## BiLi3 (space group P6_3/mmc), +1.6% uniaxial strain along [11-20]
GGA-PBEsol results
remark: without LO-TO splitting
highest zone-center phonon frequency: 405 cm-1

## Al5Ta3 (space group Pmmm), +2.4% biaxial strain in the (010) plane
LAK results
density of states within about 0.2 eV of the Fermi level: 0.411 states/eV per atom

## MoSeTe (space group P-6m2)
r²SCAN results
remark: doubtful
hole mass (harmonic mean over directions): 0.920 m_e

## MoSi2-type HfPd2, +2.4% biaxial strain in the (001) plane
PET-OMAD-S (machine-learned potential) results
energy relative to the unstrained cell: 13.34 meV/atom
mean in-plane stress, positive in tension: 5.252 GPa

## rutile F2Mg, -1.5% biaxial strain in the (001) plane
GW (G0W0 from PBE) results
calculated smallest direct gap: 11.23 eV
experimental value: unstrained F2Mg (P42/mnm): band gap = 12.4 eV (reflectance)

## TaAg3 (space group Pm-3m), +1.5% uniaxial strain along [111]
rev-vdW-DF2 results
density of states within about 0.2 eV of the Fermi level: 1.900 states/eV per atom

## S7SeSn3Ti (space group P3m1), -1.5% uniaxial strain along [11-20]
r²SCAN+rVV10 results
calculated band gap: 0.3 eV

## B2 ScCd (space group Pm-3m)
r²SCAN results
bulk modulus: 73 GPa

## ordered Cd0.5Zn0.5S0.75Se0.25 (space group P3m1), on the lattice of Mg2Zn2S3Se
PET-OMat-S (machine-learned potential) results
lowest optical phonon at the zone centre (negative if imaginary): 31.19 cm⁻¹

## zincblende MgS, +1.5% uniaxial strain along [111]
SCAN results
volume: 23 Å³/atom
experimental value: unstrained MgS (Fm-3m): volume = 17.61 Å³/atom (diffraction)

## Cl8I3Sb (space group P-1)
r²SCAN+D3(BJ)-ATM results
remark: doubtful
hole mass (harmonic mean over directions): 3.567 m_e

## Ag2AlCu (space group P2/m)
GGA-PBEsol results
volume: 15 Å³/atom